Zr3Nd2N3 (No. 12)
functional: r2SCAN
atomic volume: 18 Å³/atom

Ga4Co3Li3 (No. 147)
functional: r2SCAN
atomic volume: 15 Å³/atom

YGe3N5 (No. 33)
functional: r2SCAN
atomic volume: 13 Å³/atom

lammerite (Cu3(AsO4)2) (P21/c)
functional: r2SCAN+U
atomic volume: 11 Å³/atom
expt.: volume 11.37 Å³/atom (diffraction)